hybrid DFT (HSE06) run on SrI2 (Pbca), Te substituting for I (3-fold site), 1 in 16 finished: calculated widest DOS gap near the Fermi level EF = 2.598 eV, calculated HOMO-LUMO energy gap ΔEHL = 1.579 eV, net μ_spin per cell = 1 μ_B
DFT (r2SCAN) run on hexagonal HgO, Hg-site Se (Se_Hg), 1-in-12 replacement finished: calculated widest DOS gap near the Fermi level EF = 0.783 eV, calculated HOMO-LUMO energy gap ΔEHL = 0.500 eV [observed: undoped HgO (Pnma): band gap 2.19 eV (powder, photoconductivity)]
HSE06+D3(BJ) run on triclinic HSbS2 (P-1), neutral vacancy on the H sublattice (V_H), 32-atom supercell, referenced to the pure elements (remark: doubtful: it includes the strain energy of another functional's geometry) finished: defect formation energy = 1.2 eV
AM05 run on hexagonal Hf2CBi (P63/mmc), (11-20)-oriented surface, 5.1 Å thick (remark: doubtful: it includes the strain energy of another functional's geometry) finished: γ_surf = 1.9 J/m²
N12 run on tetragonal Rb2NaMnF6 (I4/mmm) finished: largest local magnetic moment (spin contribution) = 3.575 μ_B
DFT (r2SCAN) run on tetragonal CrPt5P (P4/mmm), neutral vacancy on the Cr sublattice (V_Cr), 28-atom supercell, referenced to the pure elements finished: defect formation energy = 1.9 eV
r2SCAN+D3(BJ)-ATM run on Mo2SSeTe2, Bi substituting for Se in a sheet, 1 in 6 (remark: doubtful) finished: electron affinity χ = 5.1 eV
r2SCAN+D3(BJ)-ATM run on rhombohedral double perovskite Ba2BiTaO6, neutral vacancy on the O sublattice (V_O), supercell of 40 atoms finished: calculated widest DOS gap near the Fermi level EF = 1.770 eV, calculated HOMO-LUMO energy gap ΔEHL = 1.770 eV [observed: Ba2BiTaO6 (R-3): band gap 3.2 eV (film, 40 nm, optical absorption)]
DFT-PBEsol run on monoclinic LaCoN3 (C2/m), (010)-oriented surface, 4.0 Å thick finished: γ_surf = 0.7 J/m²
AM05 run on trigonal Ga4Al2P3Sb3 (P3m1), neutral vacancy on the Ga sublattice (V_Ga) (site 2 of 4), 36-atom supercell, referenced to the pure elements (remark: doubtful: it includes the strain energy of another functional's geometry) finished: defect formation energy = 1.5 eV
hybrid DFT (HSE06) run on tetragonal Fr4TlBr5 (I4), (100)-oriented surface, 11.3 Å thick finished: E_vac − E_VBM = 5.8 eV
DFT (r2SCAN) run on orthorhombic CoTeBr (Pmmn), freestanding sheet, 2-layer slab finished: net magnetic moment μ = 0.0 μB per atom
DFT-PBEsol run on IrCoZn6 (Pmm2), neutral Zn vacancy (site 2 of 4), 32-atom cell finished: DOS within ~0.4 eV of EF = 0.430 states/eV per atom
MACE-MPA-0 (machine-learned potential) run on tetragonal Sc5RhAg4 (P4/mmm) finished: second-order elastic constant C44 = 39.35 GPa, Poisson's ratio (Voigt–Reuss–Hill average) = 0.318, longitudinal sound velocity vl (polycrystalline) = 4.274 km s⁻¹, shear sound speed (polycrystalline) = 2.208 km s⁻¹, Debye temperature derived from elastic moduli = 272.8 K
PET-OMat-S (machine-learned potential) run on monoclinic Co2PtAl3 (P2/m) finished: mean atomic volume = 13 Å^3/atom
HISS run on Sc2InN, film, in (10-10) orientation,, thickness ≈ 14 Å, indices referred to the ordered cell, Ga substituted for the outermost In finished: vacuum work function = 3.3 eV
SG4 run on orthorhombic Lu2S2Te (Immm), (010)-oriented surface, 10.4 Å thick finished: electron affinity χ = 3.5 eV
rev-vdW-DF2 run on trigonal ZrPdTe4 (P-3m1), neutral Te self-interstitial (Te_i), 24-atom supercell, referenced to the pure elements finished: defect formation energy = 2.6 eV
vdW-DF3-opt2 run on tetragonal In3PAsSb (P-4m2), neutral vacancy on the In sublattice (V_In) (next to 2 As and 2 P), 24-atom supercell, referenced to the pure elements (remark: doubtful: it includes the strain energy of another functional's geometry) finished: defect formation energy = 3.3 eV
DFT (r2SCAN) run on monoclinic GeSi7C7Sn (Cm), neutral vacancy on the Si sublattice (V_Si) (site 4 of 7), supercell of 48 atoms finished: DOS within ~0.4 eV of EF = 0.104 states/eV per atom
hybrid DFT (HSE06) run on CdO (Fm-3m), (001) surface, 21.2 Å film (remark: doubtful: this k-mesh is coarse for a metal) finished: electron affinity χ = 4.6 eV
r2SCAN+rVV10 run on Ti2MnTe6 (C2/m) finished: average spacing between adjacent layers = 6.446 Å
OFR2 run on tetragonal ZrTiSi (I4/mmm) finished: DOS within ~0.2 eV of EF = 0.962 states/eV per atom
GAM run on trigonal LaScNi2Sn2 (P-3m1) finished: second-order elastic constant C33 = 101.4 GPa, second-order elastic constant C44 = 52.46 GPa, Poisson's ratio (Voigt–Reuss–Hill average) = 0.242